Task: estimate the r²SCAN result for As$_3$GaIn$_3$P in Cm, No. 8.
Answer: calculated direct band gap 0.386 eV

Task: estimate the HSE06 result for NaAu3TiTe4 in P-43m.
Answer: calculated direct band gap 1.836 eV

Q: What does TASK give for 3R-indium monoselenide (+2.4% (10-10) biaxial strain, out-of-plane dimension fixed)?
A: The calculated direct band gap is 1.565 eV.
In the lab, unstrained InSe (rhombohedral, R3m) shows a smallest direct gap of 1.35 eV.

Task: estimate the HSE06 result for Al$_3$AuO$_6$ in P-1, No. 2 (at 2 gigapascals).
Answer: calculated direct band gap 3.415 eV and median of the optical transition energies 9.535 eV

Task: estimate the HSE06 result for dilead molybdate in I4mm, No. 107.
Answer: calculated direct band gap 3.584 eV and direction-averaged hole mass m$_h$ (harmonic mean) 0.949 m_0

Task: estimate the HSE06 result for Ba$_3$O$_9$Ti$_2$Zr in Pmm2, No. 25 (at 3 gigapascals).
Answer: calculated direct band gap 3.963 eV

Q: What does HSE06 give for Mg$_2$O$_5$W in Cmcm, No. 63?
A: The calculated direct band gap is 4.207 eV and the median of the optical transition energies is 8.483 eV.

Task: estimate the TPSS result for Mg2AsP7 in P1 (-3% uniaxial strain along [001]).
Answer: calculated direct band gap 0.585 eV

Q: What does HSE06 give for rhombohedral bismuth ferrite ([0001]–[11-20] shear strain: +5.4%)?
A: The calculated direct band gap is 3.594 eV, the largest single-site spin moment (m$_{max}$) is 4.051 μ_B, the E(ε) − E(0) is 3.267 meV per atom and the shear stress τ is 1.500 GPa.
Measurements on unstrained BiFeO3 (perovskite, R3c) find an ordered moment of 3.7 μB (for Fe, neutron diffraction).

Task: estimate the SCAN result for Mg$_3$S$_4$Zn in P-43m, No. 215.
Answer: calculated direct band gap 3.552 eV

Task: estimate the HSE06 result for As$_3$Ga$_4$Sb in Cm, No. 8 (uniaxial [001] strain of -1.5%).
Answer: calculated direct band gap 0.552 eV, E(ε) − E(0) 1.942 meV per atom and uniaxial stress (tension positive) -1.706 GPa
When GaAs0.75Sb0.25 (alloy, F-43m) is measured, the band gap is 1.08 eV (film, 300 K, photoemission).

Q: What does GW (G0W0 from HSE06) give for CuCdHgGaS4 in I-4?
A: The calculated direct band gap is 1.449 eV.

Task: estimate the HSE06 result for Ba$_2$HfSe$_4$ in P2$_1$/m, No. 11 ([100]–[010] shear strain: +2.25%).
Answer: calculated direct band gap 3.002 eV, E(ε) − E(0) 0.039 meV per atom and shear stress τ 0.022 GPa

Q: What does HSE06 give for Al$_4$As$_6$BGa in P3m1, No. 156?
A: The calculated direct band gap is 0.900 eV.

Q: What does DD-r²SCANH give for C$_6$H$_{10}$INO$_2$ in P-1, No. 2 (at 2 gigapascals)?
A: The calculated direct band gap is 6.412 eV.

Q: What does LDA give for digallium pentatelluride in Cmc2$_1$, No. 36 (uniaxial [100] strain of -0.8%)?
A: The calculated direct band gap is 0.824 eV.
Experimentally, Ga2Te5 (I4/m) has a smallest direct gap of 1.36 eV (film, optical absorption corrected for scattering).